compound  symmetry  case  observed  functional  result
RbNa2Bi  P63/mmc, No. 194  -  -  r2SCAN+rVV10  density 3.70 g/cm3; E_hull (compound itself excluded from the hull) 114 meV atom⁻¹; cohesive energy of the solid 1.80 eV atom⁻¹; electronic DOS g(EF) 0.01 per eV per atom
CaMgZr2N4  I-4m2  -  -  DFT-HSE06  theoretical band gap Eg 1.21 eV
CuSb2  Pa-3, No. 205  wavelength: 633, thickness: 10  -  DFT-PBEsol  C*ab 2; flat-surface solar absorptance 25 %; visible light transmittance of a film 10 nm thick 13 %; spectral width of the hyperbolic region 0.00 eV; polarised reflectance contrast ΔR at 633 nm 0 points; average 400–700 nm optical absorption per particle volume for a small spherical nanoparticle in water 8.3 μm² per μm³
Sc2Ru6C  Fm-3m  -  -  DFT (LDA)  mean atomic volume 13.4 Å3/atom
Na2(NO2)(NO3)  P1  -  -  DFT-PBEsol  mean atomic volume 13.4 Å3/atom
TlY(TeO3)2  P21/c, No. 14  -  -  DFT-HSE06  theoretical band gap Eg 4.02 eV
4H-SnSe2  P63mc, No. 186  -  -  r2SCAN+rVV10, averaged at 300 K  avg. mh* 1.39 m₀
PbIF  Pnma, No. 62  -  -  r2SCAN+rVV10  E_form -1.67 eV atom⁻¹
K4B3N3  P321, No. 150  -  -  r2SCAN, for the best-conducting or the mean polarisation  photon energy for an interband contribution of 1 to the imaginary permittivity (light polarized along the best-conducting direction or polarization-averaged) 5.38 eV; lowest plasmon energy ħω_p (highest-conductivity or averaged polarization) 2.88 eV
MgAl2Te2Se2  R-3m, No. 166  -  -  r2SCAN+rVV10  conduction-band density of states effective mass 1.50 m₀; minimum directional electron effective mass 0.27 m₀; m*e along the heaviest axis 0.91 m₀; energy of the next band above the CBM at the same k-point, relative to the CBM 0.27 eV; hole density-of-states effective mass 6.29 m₀; mh* along the lightest direction 1.45 m₀
Li5NCl2  P-6m2, No. 187  -  -  DFT-r2SCAN  density 1.78 g/cm3; E_hull (compound itself excluded from the hull) 34 meV atom⁻¹
Ba2MgF6  Fm-3m, No. 225  -  -  DFT-r2SCAN  E_form -4.01 eV atom⁻¹
ThIr2BeSi  I4mm, No. 107  -  -  DFT-r2SCAN  density 13.15 g/cm3; E_hull (compound itself excluded from the hull) 5 meV atom⁻¹; cohesive energy of the solid 6.70 eV atom⁻¹; electronic DOS g(EF) 0.49 per eV per atom
Ca2AlSi3H2  P-4m2, No. 115  -  -  DFT-r2SCAN  magnetic moment per atom 0.00 Bohr magnetons per atom
Ca2CdSb2  Cmc21, No. 36  -  Ca2CdSb2 (Pnma): volume = 29.25 Å³/atom (120 K, diffraction)  r2SCAN+rVV10  mean atomic volume 29.3 Å3/atom
Ca2VN3  Cmc21, No. 36  -  Ca2VN3 (C2/c): volume = 14.09 Å³/atom (293 K, diffraction)  r2SCAN+rVV10  mean atomic volume 12.9 Å3/atom